We ran PBE+U on AgFePO4 [P21/c] and found that its lattice parameter a is 5.317 Å, its lattice parameter b is 10.80 Å, its unit-cell parameter c is 8.943 Å and its lattice angle β of the conventional cell is 124.3 deg. When Ir<sub>11</sub>Ni [P-6m2, hexagonal] (+1.2% uniaxial strain along [1-100]) is calculated with SevenNet-l3i5 (machine-learned potential), the cell volume per atom is 14 Å³/atom. We ran DFT (PBE) on CaPbAl<sub>4</sub>S<sub>8</sub> [P422, tetragonal] (remark: doubtful) and found that its m<sub>e</sub>* is 2.60 m_e. When In<sub>3</sub>Al<sub>2</sub>B<sub>3</sub>N<sub>8</sub> [Pmm2, orthorhombic] is calculated with PBE+D3(BJ), the D<sub>calc</sub> is 4.252 g/cm^3, the mean nearest-neighbour (NN) spacing is 1.676 Å, the lattice parameter a is 2.907 Å, the lattice parameter b is 6.576 Å, the unit-cell parameter c is 11.09 Å and the average In-site bond length (3 nearest neighbors) is 2.028 Å. We ran rev-vdW-DF2 on Ti<sub>2</sub>SiPb [P-6m2, hexagonal] (remark: doubtful: it includes the strain energy of another functional's geometry) and found that its ΔE<sub>f</sub> is -0.1 eV per atom. We ran DFT (PBEsol) on a sheet of Mo2SSe3 (+1.6% biaxial strain in its plane) and found that its strain-induced change in total energy is 6.544 meV/atom and its mean normal membrane stress (tension positive) is 2.263 N/m. We ran DFT (PBE) on CdZnSeTe [P3m1, trigonal] (remark: without LO-TO splitting) and found that its ω<sub>max</sub>(Γ) is 172 1/cm. We ran PBE0@PBE on TlPO<sub>3</sub> [P-42<sub>1</sub>c, tetragonal] (+1% uniaxial strain along [001]) and found that its calculated band gap is 5.2 eV. When ordered Hf<sub>0.25</sub>Ti<sub>0.75</sub>O<sub>2</sub> [C2/m, monoclinic] (+1.6% uniaxial strain along [001]) is calculated with GFN1-xTB (tight binding), the reciprocal of the direction-averaged inverse hole effective mass is 0.819 m_e, the strain-induced change in total energy is 0.980 meV/atom and the uniaxial stress (+ tensile, − compressive) is 2.072 GPa. When PtPdSi2 [Pmc21] (+3% biaxial strain in the (001) plane) is calculated with r2SCAN meta-GGA, the average DOS within approximately ±0.2 eV of the Fermi level is 0.255 states/eV per atom. We ran DFT (PBEsol) on hcp Ru [P6<sub>3</sub>/mmc, hexagonal] and found that its average DOS within approximately ±0.2 eV of the Fermi level is 0.765 states/eV per atom and its mean magnitude of the group velocity on the Fermi surface is 7.001 10⁵ m/s. When ordered Sc<sub>0.75</sub>In<sub>0.25</sub>N [P4/mmm, tetragonal] is calculated with SevenNet-0 (machine-learned potential), the Voigt–Reuss–Hill shear modulus is 104.8 GPa, the Young's modulus (Voigt–Reuss–Hill average) is 266.8 GPa, the single-crystal elastic constant C11 is 348.4 GPa, the single-crystal elastic constant C12 is 109.2 GPa, the single-crystal elastic constant C13 is 130.2 GPa and the single-crystal elastic constant C33 is 326.5 GPa. We ran DFT (PBE) on Cr<sub>3</sub>Co<sub>2</sub>Si [Fd-3m, cubic] and found that its lattice parameter a is 10.35 Å. When KMgYH<sub>6</sub> [P3m1, trigonal] is calculated with r2SCAN meta-GGA, the calculated band gap is 2.3 eV. When ordered InAs<sub>0.5</sub>Sb<sub>0.5</sub> [P3m1, trigonal] is calculated with DFT (PBEsol), the ΔE<sub>f</sub> is -0.1 eV per atom. When MgCN<sub>2</sub> [R-3m, rhombohedral] is calculated with HSE06@PBE, the calculated smallest valence-to-conduction band gap at the same k-point is 5.777 eV. We ran DFT (PBEsol) on Sc2InGaSe6 [R3] (-1% biaxial strain in the (0001) plane) and found that its cell volume per atom is 23 Å³/atom. We ran DFT (PBE) on Co<sub>3</sub>Ag<sub>2</sub>Cu [P3m1, trigonal] and found that its cell volume per atom is 14 Å³/atom. We ran DFT (PBEsol) on BiAlO<sub>3</sub> [R3m, rhombohedral] and found that its reciprocal of the direction-averaged inverse hole effective mass is 2.168 m_e. We ran DFT (PBE) on GePb<sub>2</sub>C<sub>2</sub>Sn [P3m1, trigonal] and found that its ΔE<sub>f</sub> is 1.0 eV per atom. We ran r2SCAN meta-GGA on PbIn2ZrO6 [R32] (at 3 GPa) and found that its cell volume per atom is 13 Å³/atom. We ran DFT (PBEsol) on MgCd<sub>2</sub>ZnO<sub>4</sub> [Cm, monoclinic] and found that its ΔE<sub>f</sub> is -1.5 eV per atom. We ran DFT (PBEsol) on AuIn<sub>2</sub> [P-3m1, trigonal] and found that its cell volume per atom is 22 Å³/atom. As measured, AuIn2 (Fm-3m) has a volume of 22.91 Å³/atom (diffraction). We ran MACE-MPA-0 (machine-learned potential) on Pb3ZrSn2O9 [P-3m1] and found that its lowest ω<sub>opt</sub>(Γ) (< 0 if imaginary) is -130.6 1/cm.